Simulation summary

[G0W0+BSE] phosphorus trichloride (P-1): ground-state direct-exciton binding energy = 1.643 eV, excitation energy of the lowest-lying bright excitonic state = 4.324 eV, n_BSE(589 nm) = 1.829
[HISS] ordered Ga0.25Al0.75P0.75Sb0.25 (Cm), uniaxial [010] strain of -3%: wavenumber of the lowest-lying optical phonon at the Brillouin zone centre (negative if imaginary) = 69.41 1/cm
[r2SCAN+rVV10] Sr2ZrO4 (Pbam): volume per atom = 15 Å³/atom
[PET-MAD-S 1.6 (machine-learned potential)] ordered In0.2Ga0.8P0.6As0.4 (I-4m2): wavenumber of the lowest-lying optical phonon at the Brillouin zone centre (negative if imaginary) = 52.50 1/cm
[hybrid DFT (HSE06)] Pb3Sn2SeTe4 (R-3m), +0.8% (11-20) biaxial strain (remark: without LO-TO splitting): highest-frequency Γ mode without LO–TO splitting = 136 1/cm
[SG4] ordered In0.75Ga0.25P0.5Sb0.5 (Cm), at 1 GPa: volume per atom = 28 Å³/atom
[rigid-ion Morse (force field)] hexacelsian (barium aluminosilicate) (P-3): volume per atom = 14 Å³/atom [observed: BaAl2Si2O8 (P21/c): volume 14.35 Å³/atom (diffraction)]
[hybrid DFT (HSE06)] Sn7Pb (P-43m): electronic density of states near the Fermi level (within about 0.4 eV) = 0.071 states/eV per atom, Hill shear modulus = 23.87 GPa, modulus of elasticity (Hill average) = 59.95 GPa, maximum phonon frequency at Γ (simulation cell) = 185.6 1/cm, mixing energy relative to Sn and Pb in the Fd-3m structure = 14.71 meV atom⁻¹, νH = 0.256
[DFT-PBEsol] Ti3Ir (Cmcm): electronic density of states near the Fermi level (within about 0.2 eV) = 0.979 states/eV per atom, Hill shear modulus = 77.45 GPa, modulus of elasticity (Hill average) = 202.7 GPa, νH = 0.309, polycrystalline longitudinal elastic wave velocity vl = 5.519 km/s, vt (polycrystal) = 2.903 km/s
[HSEsol] NbRuIrCu (Pmmm): wavenumber of the lowest-lying optical phonon at the Brillouin zone centre (negative if imaginary) = 125.1 1/cm
[WC+SOC] AuCu3-type lanthanum tristannide: ⟨vF⟩ = 5.464 10⁵ m/s
[DFT-PBEsol] SrIn3 (R-3m): C13 = 26.51 GPa, C33 = 33.10 GPa, C44 = 20.75 GPa, ħω_p (directional average) = 4.627 eV, in-plane Drude plasma frequency = 4.723 eV, Drude plasma energy ħω_p along the c axis = 4.428 eV
[MACE-MPA-0 (machine-learned potential)] ordered Cs0.5Rb0.5InO (Cm): bulk modulus K = 20 GPa
[hybrid DFT (HSE06)] OsGa (Pm-3m), in the unit cell of FeGa: electronic density of states near the Fermi level (within about 0.2 eV) = 0.628 states/eV per atom, ⟨vF⟩ = 7.132 10⁵ m/s
[PET-OMat-S (machine-learned potential)] NaLi2P (Fm-3m): volume per atom = 15 Å³/atom
[hybrid DFT (HSE06)] YAgSn2S4 (P2/m): volume per atom = 23 Å³/atom
[DFT-PBEsol] Sn2Pb3Si3 (R3m): electronic density of states near the Fermi level (within about 0.2 eV) = 0.415 states/eV per atom
[optB88-vdW] HfZrZn2 (P4mm): calculated bandgap energy = 0.0 eV
[TPSSh] Ga2BP3 (P3m1), -2.25% biaxial strain in the (0001) plane, other dimensions held: calculated bandgap energy = 1.3 eV
[vdW-DF-cx] ordered Ca0.75Sr0.25O (Cmmm) (remark: doubtful: it includes the strain energy of another functional's geometry): ΔEf = -3.2 eV/atom
[BEEF-vdW] ordered In0.25Al0.75 (C2/m): electronic density of states near the Fermi level (within about 0.2 eV) = 0.441 states/eV per atom, ⟨vF⟩ = 12.20 10⁵ m/s
[DFT-PBEsol] Mo2P3 (P-6m2), under biaxial strain of +2.25% in the (0001) plane, other dimensions fixed: wavenumber of the lowest-lying optical phonon at the Brillouin zone centre (negative if imaginary) = 140.3 1/cm
[DFT-PBEsol] WRu2Co (P4/mmm): electron-phonon resistivity at 300 K = 12 μΩ cm
[r2SCAN+D3(BJ)-ATM] Cs2PdF3Cl (Amm2): wavenumber of the lowest-lying optical phonon at the Brillouin zone centre (negative if imaginary) = 55.93 1/cm, average high-frequency dielectric constant = 2.495, directionally averaged long-wavelength refractive index = 1.580
[DFT (LDA)] W3Cu (Pm-3n): calculated bandgap energy = 0.0 eV
[HISS] BaCu2As2 (P4/nmm): wavenumber of the lowest-lying optical phonon at the Brillouin zone centre (negative if imaginary) = 70.03 1/cm
[r2SCANh] ZrGe2O6 (Cm): calculated smallest direct gap = 5.342 eV
[PET-OMat-S (machine-learned potential)] ordered Sc0.25In0.25Al0.5N (C2/m) (remark: without LO-TO splitting): highest-frequency Γ mode without LO–TO splitting = 631 1/cm
[HSEsol] ordered K1.5Na0.5S (P-4m2): calculated bandgap energy = 3.1 eV
[hybrid DFT (HSE06)] NaSnGaF6 (P312): calculated smallest direct gap = 5.286 eV, mh* (harmonic average over directions) = 1.063 m_e
[DFT-PBEsol] WRuCoNi (Pmmm), +2% (001) biaxial strain: total magnetic moment per atom = 0.2 μB per atom
[DFT (r2SCAN)] TiPd (P4/nmm): electronic density of states near the Fermi level (within about 0.2 eV) = 0.910 states/eV per atom